Pt5Se6Te4 in P3m1 (at 0.5 GPa) was studied in optB86b-vdW, where its density of states within about 0.4 eV of the Fermi level equals 0.344 states/eV per atom.
CsNdSe2 (cesium neodymium selenide) in R-3m, No. 166 was studied in SevenNet-l3i5 (machine-learned potential), where its lowest optical phonon at the zone centre (negative if imaginary) equals 46.87 cm⁻¹.
Within DFT-r2SCAN, CdMgSSe in P-4m2 is found to have a computed band gap of 2.25 eV.
SrLaYF8 (strontium lanthanum yttrium fluoride) in C2, No. 5 was studied in DFT-HSE06, where its computed band gap equals 9.08 eV.
WCu3 intermetallic in Pmm2, No. 25 was studied in BEEF-vdW, where its density of states within about 0.2 eV of the Fermi level equals 0.627 states/eV per atom and its mean Fermi velocity equals 3.221 10⁵ m/s.
Within rVV10, NiFeSe2 (nickel iron selenide) in P-4m2, No. 115 (remark: not the ground state) is found to have an elastic constant C12 of 17.55 GPa, an elastic constant C13 of 20.24 GPa, an elastic constant C33 of 47.64 GPa, an elastic constant C44 of 12.21 GPa, a largest spin moment on one atom of 1.627 μB and a Poisson's ratio (Hill average) of 0.270.
Within LAK, PtSTe in F-43m, No. 216 (remark: doubtful: it includes the strain energy of another functional's geometry) is found to have a formation energy of -0.44 eV/atom.
Within DFT-PBEsol, PbGaAlTe4 in P4/nbm is found to have an elastic constant C33 of 75.55 GPa, an elastic constant C44 of 20.25 GPa, a Poisson's ratio (Hill average) of 0.268, a longitudinal speed of sound in a polycrystal of 2.969 km/s, a transverse speed of sound in a polycrystal of 1.671 km/s and an elastic Debye temperature of 176.4 K.
Within WC, VRu2Si in Fm-3m (remark: not the ground state) is found to have a net magnetic moment of 0.22 μB/atom.
Within SOGGA, NiCu2Sn2 intermetallic in P-6m2, No. 187 is found to have a density of states within about 0.2 eV of the Fermi level of 0.245 states/eV per atom.
CrSbF6 in R-3 (+3% shear strain between [1-100] and [0001]) was studied in DFT-HSE06 (remark: doubtful: the k-points may have missed a band edge, or a crossing of bands), where its computed band gap equals 4.35 eV.
Within DFT-r2SCAN, chalcopyrite AgSe2Tl in I-42d, No. 122 is found to have a volume of 29.3 Å³/atom. When AgSe2Tl (P-31m) is measured, the volume is 28.01 Å³/atom (diffraction).
Cl6SiTl2 in Fm-3m, No. 225 was studied in DFT-PBEsol, where its lowest optical phonon at the zone centre (negative if imaginary) equals 29.69 cm⁻¹, its mean electronic relative permittivity equals 4.065, its long-wavelength refractive index (mean over directions) equals 2.016 and its birefringence (extraordinary less ordinary index) equals 0.000.
Within DFT-PBEsol, HgNa2S4Si in I-42m, No. 121 is found to have a volume of 24.0 Å³/atom.
mercury selenide (HgSe) in R3m, No. 160 was studied in optB88-vdW, where its volume equals 30.6 Å³/atom. In the lab, HgSe (F-43m) shows a volume of 28.15 Å³/atom (diffraction).
Within DFT-HSE06, BaCsRbS4Th in P2/m, No. 10 is found to have a formation energy of -1.96 eV/atom.
Ba2RuZnO6 (barium ruthenium zinc oxide) in Fm-3m, No. 225 (+1% [111] uniaxial strain) was studied in DFT-r2SCAN (remark: not the ground state), where its lowest optical phonon at the zone centre (negative if imaginary) equals 116.6 cm⁻¹.
Within DFT-PBEsol, SrLa intermetallic in P-6m2, No. 187 is found to have a resistivity times mean free path, ρλ (mean over directions) of 17.16 10⁻¹⁶ Ω m², a resistivity times mean free path, ρλ (in the basal plane) of 20.84 10⁻¹⁶ Ω m², a resistivity times mean free path, ρλ (along c) of 12.67 10⁻¹⁶ Ω m², a Poisson's ratio (Hill average) of 0.289, a longitudinal speed of sound in a polycrystal of 2.748 km/s and a transverse speed of sound in a polycrystal of 1.498 km/s.
Within DFT-r2SCAN, MgScTa in I4mm is found to have a density of 6.631 g/cm³, a mean distance to the nearest neighbour of 2.928 Å, a lattice constant a of 2.928 Å, a lattice constant c of 14.62 Å and a mean distance from the Ta site to its 12 nearest neighbours of 3.038 Å.
Within DFT-HSE06, L12 AlCu3 is found to have a density of states within about 0.2 eV of the Fermi level of 0.239 states/eV per atom and a mean Fermi velocity of 13.25 10⁵ m/s.
Within DFT-r2SCAN, molybdenum(III) oxide (Mo2O3) in R-3c, No. 167 (under uniaxial strain of +1.5% in the [11-20] direction, other dimensions fixed) (remark: without LO-TO splitting) is found to have a highest zone-center phonon frequency of 703 cm-1.
SnGe (tin germanide) in P-3m1, No. 164 (at 4 GPa) was studied in WC, where its volume equals 26.7 Å³/atom.
AlGa2Ge2IrSc3 in Amm2, No. 38 was studied in MS-B86bl, where its volume equals 17.5 Å³/atom.
zinc molybdate (ZnMoO4) in I4_1/a, No. 88 (at 12 GPa) was studied in TM, where its volume equals 10.0 Å³/atom. As measured, ZnMoO4 (P-1) at ambient pressure has a volume of 14.27 Å³/atom (diffraction).
Within DFT-PBEsol, GeMoSi in P3_212, No. 153 ((0001) in-plane biaxial strain of -0.75%) (remark: without LO-TO splitting) is found to have a highest zone-center phonon frequency of 354 cm-1.
SrCu2Ga3 intermetallic in P6/mmm, No. 191 was studied in DFT-PBEsol, where its volume equals 17.2 Å³/atom.
Pd2Si3 (palladium silicide) in P6_3/mmc, No. 194 was studied in rev-vdW-DF2, where its density of states within about 0.2 eV of the Fermi level equals 0.295 states/eV per atom.
AgMg2GaS4 (silver magnesium gallium sulfide) in I-42m, No. 121 was studied in DFT-r2SCAN, where its static dielectric constant equals 7.3.
Within DFT (LDA), B2BaGeO6 in R-3, No. 148 is found to have a computed smallest direct gap of 4.372 eV.
Within PBEsol+DMFT, CuNb2OS5 in P1, No. 1 (+1.5% [010] uniaxial strain) is found to have a computed band gap of 0.00 eV.
C4Cr2HfSi in P3m1, No. 156 was studied in r²SCAN+rVV10, where its formation energy equals 0.19 eV/atom.
Within DFT-PBEsol, TiVRu2Si4 (titanium vanadium ruthenium silicide) in P4/mmm, No. 123 is found to have a volume of 12.9 Å³/atom.